Calculated properties

C4 Ca1 Se4 [I41/amd] was studied in DFT (r2SCAN), where its static dielectric constant equals 10.1.
Within DFT (r2SCAN), HP3-silicon disulfide (shear strain of +1.12% between the [110] and [001] directions) is found to have a static dielectric constant of 7.1.
Cd2 S4 Se1 Zn3 [I-4m2] was studied in DFT-PBEsol (remark: doubtful), where its static dielectric constant equals 9.9.
Within r2SCAN+D3(BJ)-ATM, aluminum tetraoxycarbide (Al4CO4) [Cmc21] (biaxially strained by -0.5% in the (001) plane) is found to have a static dielectric constant of 5.9.
Within DFT-PBEsol, PbFCl-type BaFI is found to have a static dielectric constant of 9.7. Experiment gives it a static permittivity of 8.8.
Within DFT (r2SCAN), Sr2Ga2Al2TeS7 [Cm] (+2.4% uniaxial strain along [100], other dimensions held) is found to have a static dielectric constant of 9.8.
SrLuAgSe3 [Cmcm] was studied in DFT (r2SCAN), where its static dielectric constant equals 17.8.
Within DFT-PBEsol, Mg2 Se1 Te3 Zn2 [R3m] is found to have a static dielectric constant of 9.5.
Mg2 O3 Sr1 [P-3m1] was studied in DFT-PBEsol, where its static dielectric constant equals 14.9.
Within DFT (r2SCAN), Al1 Cs1 S1 Se1 [Ama2] (uniaxial strain ε = +0.5% along [001]) is found to have a static dielectric constant of 6.8.
Within DFT-PBEsol, Mg4 S3 Se3 Zn2 [P3m1] is found to have a static dielectric constant of 8.1.
Within DFT-PBEsol, In2 N4 Sc1 Y1 [R-3m] is found to have a static dielectric constant of 43.5.
Within DFT-PBEsol, Cs1 Rb3 Se2 [P-4m2] is found to have a static dielectric constant of 6.4.
cubic zinc(II) selenide (+3% strain along the [001] axis, no transverse cell relaxation) was studied in DFT-PBEsol (remark: doubtful), where its static dielectric constant equals 10.8. Measurements on unstrained ZnSe (F-43m) find a static permittivity of 9.1 (clamped).
Zn3Cd2In2S8 [F222] was studied in DFT (r2SCAN), where its static dielectric constant equals 9.5.
Cs1 Lu1 O2 [P63/mmc] was studied in r2SCAN+D3(BJ)-ATM, where its static dielectric constant equals 16.4.